crystal  space group  case  method  remark  mean atomic volume [Å³ per atom]  expt.
CsCdF2I  Pmmm, no. 47  (001) biaxial strain, ε = +1%  PBE+D3(BJ)  -  28  -
LiCuZrS3  Cmcm, no. 63  (001) biaxial strain, ε = +2.25%  PET-MAD-S 1.6+D3(BJ) (machine-learned potential)  -  18  -
Cd  I4/mmm  -  GGA-PBE  -  23  Cd (P63/mmc): volume 21.59 Å³/atom (diffraction)
NiPdSi2  P21, no. 4  -  r²SCAN  -  13  -
Cd6SeTe5  Cmmm, no. 65  -  r²SCAN  -  27  -
Ga2AlAs3  Imm2, no. 44  -  GFN1-xTB (tight binding)  -  23  -
InAlSb2  R3m  -  rSCAN  -  32  -
Nb6RhPt  P4/mmm, no. 123  -  GGA-PBEsol  -  17  -
Si5CGe4  R3m, no. 160  uniaxial strain ∥ [0001]: -1%  r²SCAN  -  19  -
TiNbSi2  R-3m, no. 166  -  GGA-PBEsol  -  16  -
RuCoPtSi6  Imm2, no. 44  -  PET-OMat-S (machine-learned potential)  doubtful: it relaxed to a cell whose proportions differ from the given one's by over 8%  15  -
ZrVRe  Imma, no. 74  -  GGA-PBE  -  17  -
Sb2Te3  R-3m, no. 166  under 6 GPa pressure  PBE+D3  -  29  Sb2Te3 (R-3m) at ambient pressure: volume 31.97 Å³/atom (302 K, diffraction)
W2MoO9  P4/mmm  at 2 GPa  GGA-PBEsol  -  14  -
Li6In5Al  P3m1, no. 156  -  GGA-PBE  -  20  -
SnWTe4  P-6m2, no. 187  -  rev-vdW-DF2  -  28  -
AuPdSn2  P-31m, no. 162  under 4 GPa pressure  PET-OMat-S (machine-learned potential)  -  21  -
10H-ZnS  -  -  r²SCAN  -  20  volume 19.76 Å³/atom (10-layer polytype, diffraction)
α-Ca  -  uniaxial strain ∥ [001]: -3%  GGA-PBE  -  42  unstrained Ca (Fm-3m): volume 43.34 Å³/atom (diffraction)
Fe  I4/mmm, no. 139  -  GGA-PBEsol  -  10  Fe (Im-3m): volume 11.64 Å³/atom (10 K, diffraction)
PdPtTe2  P-3m1, no. 164  under 3 GPa pressure  SevenNet-0 (machine-learned potential)  -  22  -
SnHgSeTe  R3m, no. 160  -  rVV10  -  29  -
Zr2GeSiO8  Cmm2, no. 35  -  rigid-ion Morse (force field)  -  11  -
LiCaN  Pnma  -2% biaxial strain in the (001) plane  GGA-PBEsol  -  14  -